| Crystal | Space group | System | Theory | Remark | Result | observed |
|---|---|---|---|---|---|---|
| cubic BaHgS₂ | #205 | (201) face | r²SCAN+rVV10 | - | surface energy γ 0.60 J/m2 | - |
| monoclinic Cu₂Se₃ | #5 | - | HSE06 hybrid DFT | - | computed minimum direct band gap 1.16 eV; computed band gap with SOC 0.45 eV | - |
| triclinic Ca₂Y₂HfSi₃O₁₃ | #2 | - | r²SCAN+rVV10 | - | formation energy per atom -3.54 eV/atom | - |
| orthorhombic Be₂GaGeSiN₅ | #36 | - | r2SCAN meta-GGA | - | magnetic moment 0.00 Bohr magnetons per atom | - |
| tetragonal ZrCo₂Si₂ | #139 | - | r2SCAN meta-GGA | - | mean E_vac for a set of vacancies 2.23 eV | - |
| monoclinic HgPtS₂ | #14 | - | r2SCAN meta-GGA | - | mean atomic volume 21.1 Å³/atom | - |
| perovskite NGO | - | - | r2SCAN meta-GGA | - | density 7.49 g/cm^3; E_hull (compound itself excluded from the hull) 0 meV atom⁻¹ | density = 7.561 g/cm³ (perovskite, from unit-cell volume) |
| hexagonal Ca₃Pd₁₅Bi₂ | #187 | - | r2SCAN meta-GGA | - | bulk modulus B0 123 GPa | - |
| chalcopyrite MgSiSb₂ | - | (102) face | the study of adsorption in HSE06 (starting from r²SCAN's structures) | - | energy of sulfur adsorption with the Heyd–Scuseria–Ernzerhof (HSE06) functional -0.55 eV | - |
| monoclinic Ag₄Hg₄V₃O₁₂(AsO₄) | #6 | - | HSE06 hybrid DFT | - | computed band-gap energy 2.67 eV | - |
| triclinic Na₂Li₉MgV₁₁SiO₃₆ | #1 | - | HSE06 hybrid DFT | - | computed band-gap energy 4.21 eV | - |
| triclinic PbCe₂ThGe₄O₁₆ | #1 | - | r2SCAN meta-GGA | - | magnetic moment 0.00 Bohr magnetons per atom | - |
| trigonal Co₂GaGe₂ | #164 | - | r2SCAN meta-GGA | - | magnetic moment 0.00 Bohr magnetons per atom | - |
| HfGeO4 | I41/a | (001) surface | r2SCAN meta-GGA | - | surface energy γ 1.19 J/m2 | - |
| orthorhombic Pd₄Hg₅Sb | #65 | (010) face | r2SCAN meta-GGA | - | surface energy γ 0.53 J/m2 | - |
| monoclinic NiPt₂Te₃ | #12 | - | r2SCAN meta-GGA | - | mean atomic volume 22.6 Å³/atom | - |
| Al2W3N6 | P6322 | - | r2SCAN meta-GGA | - | density 10.73 g/cm^3; E_coh per atom 6.40 eV/atom | - |
| TiVGaC | Pnma | - | r2SCAN meta-GGA | - | computed band-gap energy 0.00 eV | - |
| rhombohedral FeAu₆HgBi₄Sb₁₂ | #148 | - | r2SCAN meta-GGA | - | shear modulus G 25 GPa; Young's modulus 67 GPa | - |
| CsCl-type IrGa | #221 | - | r2SCAN meta-GGA | - | bulk modulus B0 246 GPa | - |
| cubic CeTh₇O₁₆ | #225 | - | r2SCAN meta-GGA | - | formation energy per atom -4.13 eV/atom | - |
| monoclinic Nb₂O₅ (niobia) | #15 | - | HSE06 hybrid DFT | - | computed minimum direct band gap 4.41 eV; computed band gap with SOC 3.60 eV | Nb2O5 (orthorhombic T-phase, Pbam): band gap = 3.42 eV (powder, UV-vis spectroscopy); Nb2O5 (phase not stated): band gap = 3.4 eV (approximate) |
| tetragonal Pd₈AsS | #81 | - | HSE06 hybrid DFT | - | computed band-gap energy 0.00 eV | - |
| monoclinic La₂NiGaO₆ | #12 | ion: O, by: vacancy, directions: 3 | r²SCAN+U (on a learned potential's structures, which DFT didn't relax again where its forces were small, with any size correction from that potential's own relaxations) | here with no correction for the supercell's size | oxygen vacancy migration energy for three-dimensional diffusion 0.91 eV | - |